Simulation summary

At the r²SCAN+rVV10 level, AcTh2PS4 (P21/c) shows a density of 7.27 g/cm³, an energy above competing phases of 25 meV/atom and a cohesive energy of 6.31 eV/atom.

In the lab, Ba1 Cd2 P2 (P-3m1) shows a band gap of 1.46 eV (powder, photoluminescence). At the r²SCAN level, trigonal Ba1 Cd2 P2 (P$\bar{3}$m1, trigonal) shows a theoretical least direct gap of 1.22 eV.

According to r²SCAN fit to orders, CsFeO2 (P212121) (transition: Néel) has a Curie-Weiss temperature by the fit to orders of -2204 K, a magnon bandwidth by the fit to orders of 199 meV and a magnon speed by the fit to orders of 64.9 km/s.

According to HSE, hexagonal Ba1 Cl6 Th1 (P$\bar{6}$, hexagonal) has a theoretical band gap of 5.3 eV.

At the GGA-PBE level, Ca4Eu2Mg3 (I4/mcm) shows a largest atomic moment of 7.02 μB, a magnetisation of 0.55 T, a size of the spin polarisation at Fermi level of 27 % and a lead of parallel spins over the best other order of 3.9 meV per magnetic atom.

According to r²SCAN+U, tetragonal Cl5 Cs2 Mn1 (P4/mmm, tetragonal) has a volume of 34 Å³ per atom.

At the r²SCANh level, monoclinic Ag2 Mn1 S2 (Cc, monoclinic) shows a volume of 22 Å³ per atom.

At the HSE06+D3 level, tetragonal Ba2 Ir1 O4 (I4/mmm, tetragonal) shows a magnetic moment of 0.0 μB per atom.

According to r²SCAN+rVV10, tetragonal Br3 Cs1 Rb2 (I4/mmm, tetragonal) has a formation energy of -2.0 eV per atom.

According to r²SCAN+rVV10, triclinic I10 La6 Ni1 (P$\bar{1}$, triclinic) has a volume of 41 Å³ per atom.

According to an independent-particle absorption spectrum (r²SCAN, shifted to HSE06's gap), rhombohedral Hf1 O3 Pb1 (R3c, rhombohedral) (gap: HSE06, wavelength: 589, thickness: 500) has a theoretical height of the onset of absorption above the band gap of 0.00 eV, a spread of the onset of absorption between polarisations of 0.00 eV, an absorption coefficient at 589 nm of 0.00 per μm, a limiting solar efficiency of a film 500 nm thick of 0.0 %, a refractive index at 589 nm of 2.36 and a birefringence at 589 nm of 0.022.

According to r²SCAN, cubic Ir1 Ru1 Zn2 (Fm$\bar{3}$m, cubic) has a bulk modulus of 211 GPa.

At the r²SCAN0 level, cubic Cl6 Mg1 Ra2 (Fm$\bar{3}$m, cubic) shows a volume of 26 Å³ per atom.

According to r²SCAN, BaTi3GaBi4 (P6/mmm) (no spin) has a bulk modulus of 45 GPa.

At the r²SCAN level, orthorhombic Ba1 Cu1 S3 Sm1 (Cmcm, orthorhombic) shows a volume of 24 Å³ per atom.

According to r²SCAN+U, InVCl2F2 (P4/mmm) has a largest atomic moment of 1.52 μB, a magnetisation of 0.00 T and a lead of parallel spins over the best other order of -21 meV per magnetic atom.